Computed values

With LAK, we obtain for Ru2NiAl2 (space group I4mm) (remark: doubtful: it includes the strain energy of another functional's geometry) a formation energy per atom of -0.46 eV per atom. Calculations on PdPtNi4B2 (space group Amm2) with optB88-vdW yield a D(E) averaged from about 0.2 eV below to about 0.2 eV above EF of 0.634 states/eV per atom. Calculations on Li7Cu (space group Cmmm) with r2SCAN meta-GGA yield a cell volume per atom of 18.2 A^3/atom. With SevenNet-l3i5 (machine-learned potential), we obtain for Cu3RuF7 (space group Cm, no. 8) a G_VRH of 12.69 GPa, an isotropic Young's modulus in the Voigt–Reuss–Hill (VRH) scheme of 30.84 GPa, a ν (Hill average) of 0.215, an aggregate compressional wave velocity VP of 2.656 km s⁻¹, a transverse acoustic velocity vT in polycrystalline form of 1.600 km s⁻¹ and an elastic Debye temperature θD of 224.4 K. Calculations on Lu2TeS (space group R3m, no. 160) with DFT (PBEsol) (remark: without LO-TO splitting) yield a top zone-centre optical mode of 314 cm^-1. With r²SCAN+SOC, we obtain for FeIrPt6 (space group I4/mmm, no. 139) a magnetization M of 0.59 Bohr magnetons per atom. Experimentally, CBr4 (C2/c) at ambient pressure has a volume of 31.88 Å³/atom (diffraction). Calculations on CBr4 (space group I-42m) (at 2 GPa) with PET-OMAD-S+D3(BJ) (machine-learned potential) yield a cell volume per atom of 23.5 A^3/atom. With LDA+SOC, we obtain for Co2PtPd (space group P4/mmm, no. 123) (spins antiparallel between neighbouring (100) planes) a magnetization M of 0.00 Bohr magnetons per atom. Calculations on Y2PbSi (space group Amm2) with DFT (PBEsol) yield a lowest optical phonon frequency at Γ (imaginary shown as negative) of 90.35 cm^-1. When Mg2C3 (Pnnm) is measured, a = 5.279 Å (powder X-ray diffraction, on the paper's own axes). When unstrained Mg2C3 (Pnnm) is measured, the density is 2.21 g/cm³ (X-ray density). With HSE06 hybrid DFT, we obtain for alpha-Mg2C3 (-1% equibiaxial strain in (001)) an a-axis length of 5.213 Å, a cell parameter along the b axis of 6.331 Å, a unit-cell parameter c of 3.748 Å, a density of 2.272 g/cm3, a mean nearest-neighbour distance of 1.661 Å and a smallest first-neighbour distance of magnesium of 2.177 Å. Calculations on PdAl2 (space group Fm-3m, no. 225) (at 16 gigapascals) with HSE06 hybrid DFT yield a D(E) averaged from about 0.2 eV below to about 0.2 eV above EF of 0.306 states/eV per atom and an average vF of 12.81 10⁵ m/s. Calculations on Au2AlInO4 (space group R-3m) with r2SCAN meta-GGA yield a computed band-gap energy of 0.32 eV. Calculations on Mg3La3Pt2Pd (space group P-62m, no. 189) with PET-OMat-S (machine-learned potential) yield a formation energy per atom of -0.83 eV per atom. Calculations on Ti6O (space group P-31m, no. 162) (-3.6% equibiaxial strain in (11-20)) with HSE06 hybrid DFT yield a D(E) averaged from about 0.2 eV below to about 0.2 eV above EF of 0.466 states/eV per atom, a strain energy of 37.67 meV/atom and an average in-plane stress (σxx + σyy)/2 (tensile > 0) of -11.64 GPa. With PET-OMat-S (machine-learned potential), we obtain for CuMo8 (space group I4/mmm) a C44 of 50.40 GPa, a ν (Hill average) of 0.378, an aggregate compressional wave velocity VP of 5.496 km s⁻¹, a transverse acoustic velocity vT in polycrystalline form of 2.431 km s⁻¹ and an elastic Debye temperature θD of 328.0 K. Calculations on LaLuAl2O6 (space group P4/mmm, no. 123) with vdW-DF2 yield a cell volume per atom of 11.0 A^3/atom. With TM, we obtain for C5H5BO4 (space group P21/c) (+2.4% biaxial strain in the (001) plane, other dimensions held) a computed band-gap energy of 2.68 eV. Calculations on CrV3P4 (space group Pm, no. 6) (+2% equibiaxial strain in (001)) with PET-MAD-S 1.6 (machine-learned potential) yield a cell volume per atom of 13.3 A^3/atom. Calculations on Zn2SbTi3O8 (space group R-3m, no. 166) with HSE06 hybrid DFT yield a D(E) averaged from about 0.4 eV below to about 0.4 eV above EF of 0.269 states/eV per atom. Calculations on Sn4S6SeTe (space group P3m1) with r²SCAN+rVV10 yield a density of 4.925 g/cm3, a mean nearest-neighbour distance of 2.626 Å, an a-axis length of 3.731 Å and a Sn-site bond distance averaged over the first neighbor shell of 2.607 Å. Calculations on ZrMoWO8 (space group Cm, no. 8) (at 6 gigapascals) with evGW@r²SCAN yield a computed smallest valence-to-conduction band gap at the same k-point of 5.547 eV. Calculations on C14N2H6SeO (space group P1) with HSE06+D3(BJ) (remark: doubtful) yield a conduction-band effective mass of 0.48 m₀. With MGGAC, we obtain for Pd4ZnO8 (space group R-3m, no. 166) a computed band-gap energy of 0.00 eV. Calculations on Sc2Ga4AlInO12 (space group C2) with GLLB-SC (remark: doubtful: the differences between the cells may be largely numerical noise or rounding) yield a conduction-band effective mass of 0.40 m₀. With HSE06 hybrid DFT, we obtain for Ba2CuPd3Zn4 (space group C222, no. 21) (-1% uniaxial deformation along [100]) a D(E) averaged from about 0.2 eV below to about 0.2 eV above EF of 0.385 states/eV per atom, a strain energy of 0.267 meV/atom and a uniaxial stress (tension positive) of -0.364 GPa. Calculations on MgAu5Zn2 (space group I4/mmm, no. 139) with DFT (PBEsol) (remark: doubtful) yield a C12 of 104.5 GPa. With MACE-MPA-0 (machine-learned potential), we obtain for Ti3VAl2N2 (space group P-3m1, no. 164) (P-3m1 site ordering, fraction of unlike pairs = 0%) a ΔE vs. P3m1 order of 1.697 meV/atom. With PET-OMAD-S (machine-learned potential), we obtain for IrRh6Cd (space group P4/mmm, no. 123) an incompressibility of 256 GPa. With HSE06 hybrid DFT, we obtain for Rb2SrCdSb2 (space group P-4m2, no. 115) a computed band-gap energy of 1.11 eV. With DFT (PBEsol), we obtain for Co5Al4Ge (space group P4/mmm, no. 123) (spins antiparallel between neighbouring (100) planes) a magnetization M of 0.00 Bohr magnetons per atom. Calculations on nitronium nitrate (N2O5) (at 2 gigapascals) with evGW@r²SCAN yield a computed band-gap energy of 7.17 eV. When unstrained CoPt3 (Pm-3m) is measured, the volume is 14.06 Å³/atom (diffraction). With r2SCAN meta-GGA, we obtain for L12-ordered CoPt3 (-1.5% uniaxial deformation along [110]) a cell volume per atom of 14.4 A^3/atom.